orthorhombic O8Ti3Zr in Cmmm | SevenNet-l3i5 (machine-learned potential) (remark: without LO-TO splitting) | top optical phonon 756 cm⁻¹
L12 Al3Lu, (001) plane strained biaxially by +1% | DFT (PBEsol) (remark: without LO-TO splitting) | top optical phonon 284 cm⁻¹
cubic AsK2O6Ta in Fm-3m | MACE-MPA-0 (machine-learned potential) (remark: without LO-TO splitting) | top optical phonon 786 cm⁻¹
Mg3Pt3As4 in P-43m | DFT (PBEsol) (remark: without LO-TO splitting) | top optical phonon 266 cm⁻¹
C in Fd-3m, +2% biaxial strain in the (001) plane | DFT (PBEsol) (remark: without LO-TO splitting) | top optical phonon 1273 cm⁻¹ [experiment: unstrained C (diamond, Fd-3m): highest zone-centre phonon 1332 cm⁻¹ (single crystal, T2g, Raman)]
monoclinic AgMo5 in P2/m | MACE-MPA-0 (machine-learned potential) (remark: without LO-TO splitting) | top optical phonon 189 cm⁻¹
hexagonal carborundum in P-6m2, (0001) plane strained biaxially by +3.6% | r2SCAN+rVV10 (remark: without LO-TO splitting) | top optical phonon 891 cm⁻¹ [experiment: unstrained SiC (3C (zinc blende), F-43m): highest zone-centre phonon 797.5 cm⁻¹ (292 K, FTIR reflectance)]
HfZrN2 in P4/mmm, -0.8% biaxial strain in the (001) plane | DFT (PBEsol) (remark: without LO-TO splitting) | top optical phonon 541 cm⁻¹
gallium monosulfide, 2D form, biaxial strain ε∥ = +4.8% | DFT-LDA (remark: without LO-TO splitting) | top optical phonon 345 cm⁻¹
tetragonal GeO2Sn in P4/nmm, (001) plane strained biaxially by -3% | r2SCAN+rVV10 (remark: without LO-TO splitting) | top optical phonon 590 cm⁻¹
rhombohedral AsFK4 in R-3m | SevenNet-0 (machine-learned potential) (remark: doubtful: it relaxed to a cell whose proportions differ from the given one's by over 8%; without LO-TO splitting) | top optical phonon 321 cm⁻¹
tetragonal Ge2NaZn2 in I4/mmm, under uniaxial strain of -2% in the [001] direction | DFT (PBEsol) (remark: without LO-TO splitting) | top optical phonon 262 cm⁻¹
molybdenum(IV) sulfide, 2D form | DFT (PBE) (remark: without LO-TO splitting) | top optical phonon 459 cm⁻¹
CdZnTe2 in P-4m2 | PET-OMat-S (machine-learned potential) (remark: without LO-TO splitting) | top optical phonon 162 cm⁻¹
elpasolite Cl6Cs2LiLu | DFT (PBE) (remark: without LO-TO splitting) | top optical phonon 269 cm⁻¹
tetragonal Al5PtW2 in P4/mmm | MACE-MPA-0 (machine-learned potential) (remark: without LO-TO splitting) | top optical phonon 322 cm⁻¹